Simulation summary

compound & symmetry & case & theory & remark & result & observed \\
\hline
Nb4Mo3Ni2 & P-3m1 & -2.25% uniaxial strain along [1-100], other dimensions held & SevenNet-l3i5 (machine-learned potential) & - & total energy per atom referenced to zero strain 6.242 meV atom⁻¹; uniaxial normal stress (compression negative) -5.741 GPa & - \\
CdPb$_{4}$S$_{4}$Se & R3m, no. 160 & - & mBEEF & doubtful: it includes the strain energy of another functional's geometry & heat of formation -0.54 eV/atom & - \\
Nb$_{2}$Ni$_{3}$Si$_{4}$ & P-3m1, no. 164 & - & MACE-MPA-0 (machine-learned potential) & - & G$_{Hill}$ 45.94 GPa; VRH-averaged elastic modulus E 126.4 GPa; C$_{11}$ 217.9 GPa; C$_{12}$ 114.6 GPa; C$_{13}$ 149.8 GPa; C$_{33}$ 291.8 GPa & - \\
O$_{12}$WY$_{6}$ & R-3, no. 148 & under 4 GPa & r2SCAN & - & strong-absorption edge at α = 10 × 10⁴ cm⁻¹ 4.047 eV; reflectivity R(λ = 589 nm) 13.57 %; index of refraction n for 589 nm light 2.167; imaginary refractive index (589 nm) 0.000; index of refraction n for 193 nm light 2.432; imaginary refractive index (193 nm) 0.376 & - \\
Pd2NiSi4 & C2/m & +1.6% uniaxial strain along [100] & HSE06 & - & computed bandgap 0.00 eV & - \\
cubic LAO & Pm-3m, no. 221 & - & HSE06 & - & computed bandgap 4.88 eV & LaAlO3 (R-3c): band gap = 5.6 eV (single crystal, optical measurement) \\
Ag$_{3}$Fe$_{4}$Pt$_{2}$ & Imm2, no. 44 & - & EAM (force field) & - & compression modulus 163 GPa & - \\
CoGa$_{2}$Ni & P4mm, no. 99 & - & PBEsol & - & longitudinal wave velocity of the polycrystalline aggregate 5.365 km s⁻¹; transverse acoustic velocity v$_{T}$ in polycrystalline form 2.490 km s⁻¹; elastic Debye temperature θ$_{D}$ 368.2 K & - \\